Calculations on MoReS2Se2 (space group P-6m2) with PBE (remark: doubtful: it includes the strain energy of another functional's geometry) yield an E_form of -0.48 eV per atom.

Calculations on AlGa5N6 (space group P31m) (uniaxial [11-20] strain of +1%) with PBE yield an average transverse strain of -0.229 %.

Calculations on ordered CoGe0.5Si0.5 (space group P2_1) (uniaxial [100] strain of +1%) with PBEsol yield a lattice parameter a of 4.520 angstrom, a cell parameter along the b axis of 4.463 angstrom, a lattice constant c of 4.472 angstrom, a D_calc of 8.047 g/cc, a mean distance to the closest neighbouring atom of 2.322 angstrom and a minimum first-shell distance around Co of 2.302 angstrom.

Calculations on Ge2Sc2Te5 (space group P-3m1) with HSE06 yield a calculated bandgap of 1.12 eV.

With WC, we obtain for Au2O4PbSn (space group P-3m1) a density of states within about 0.2 eV of the Fermi energy of 0.352 states/eV per atom.

With PBEsol, we obtain for orthorhombic barium chloride ((100) in-plane biaxial strain of -0.75%) a calculated bandgap of 4.83 eV.

Calculations on copper aluminum oxide (space group P3m1) with PBE (remark: without LO-TO splitting) yield a top zone-centre optical mode of 779 cm-1. Measurements on CuAlO2 (delafossite, R-3m) find a highest zone-centre phonon of 767 cm⁻¹ (powder, Raman spectroscopy).

With PBE, we obtain for NbO4V (space group Pmmm) a lattice parameter a of 2.976 angstrom, a cell parameter along the b axis of 6.690 angstrom, a lattice constant c of 6.731 angstrom, a D_calc of 5.151 g/cc, a mean distance to the closest neighbouring atom of 1.993 angstrom and a minimum first-shell distance around O of 1.988 angstrom.

With LDA, we obtain for MoReS4 (space group P-6m2) a density of states within about 0.2 eV of the Fermi energy of 0.519 states/eV per atom.

Calculations on ordered Ga0.5Al0.5BN2 (space group P3m1) ((0001) plane strained biaxially by +1.5%, remaining dimensions unchanged) with MACE-MPA-0 (machine-learned potential) yield a strain energy of 6.599 meV atom⁻¹ and an average in-plane stress (tensile positive) of 8.155 GPa.

With r²SCAN+rVV10, we obtain for C6Si5Ta (space group P3m1) a calculated bandgap of 0.00 eV.

Calculations on Mg2Ni (space group I4/mcm) (pressure: 20 GPa) with PBEsol yield a density of states within about 0.4 eV of the Fermi energy of 0.363 states/eV per atom.